Compound & Space group & System & lab value & Functional & Remark & ω_max(Γ) [cm⁻¹] \\
\hline
sodium iodide (NaI) & Fm-3m & -1.2% isotropic strain within the (001) plane & NaI (Fm-3m): highest zone-centre phonon = 115 cm⁻¹ (film, far-infrared transmission) & PBEsol & without LO-TO splitting & 134 \\
Ag2AuIn & P-6m2 & - & - & MACE-MPA-0 (machine-learned potential) & without LO-TO splitting & 143 \\
N8Si5Zr & I-4 & lattice fixed to that of GeSi5N8 & - & LDA & without LO-TO splitting & 1058 \\
6H-silicon carbide & - & P63mc starting geometry (form 2) & SiC (3-layer polytype, F-43m): highest zone-centre phonon = 795 cm⁻¹ (Raman) & PBEsol & without LO-TO splitting & 933 \\